compound; symmetry; theory; result; lab value
Cs₃ZnBr₅; I4/mcm, No. 140; r2SCAN; high-frequency dielectric constant ε∞ (r2SCAN) 2.87; -
Rh₂MoO₆; P2, No. 3; HSE06; calculated Eg 1.25 eV; -
C3O3N3Cl3; R32; r²SCAN+D4; enthalpy of formation -0.30 eV per atom; -
PtSeI; P-1; HSE06; calculated Eg (direct) 0.84 eV; -
NiGa3S6; P1; r2SCAN; magnetic moment 0.00 μB/atom; -
ordered Zr₀.₅Ti₀.₅Be₂; F4̄3m, No. 216; r2SCAN; "maximum magnetic moment on an individual atom 1.14 μB; Js 0.38 T; magnitude of the spin polarization at the Fermi level 39 %; energy of the lowest non-ferromagnetic order relative to the ferromagnetic state 39 meV per magnetic atom"; -
Sc₃Mg₂ZrSi₄; Amm2, No. 38; r2SCAN; mean atomic volume 18.5 A^3/atom; -
Tl₂HfO₃; Cmcm, No. 63; r2SCAN; high-frequency dielectric constant ε∞ (r2SCAN) 5.55; -
Mg₂Al₂Se₅; P3̄m1, No. 164; r²SCAN+rVV10; enthalpy of formation -1.21 eV per atom; -
BiO2; P42/mnm; r2SCAN; enthalpy of formation -1.00 eV per atom; -
ferric oxide; C2/m, No. 12; r²SCAN+U; mean atomic volume 11.1 A^3/atom; Fe2O3 (R-3c): volume 10.06 Å³/atom (diffraction)
CeMgF6; R-3; r²SCAN+U; "shear modulus G 17.4 GPa; tensile modulus 31 GPa"; -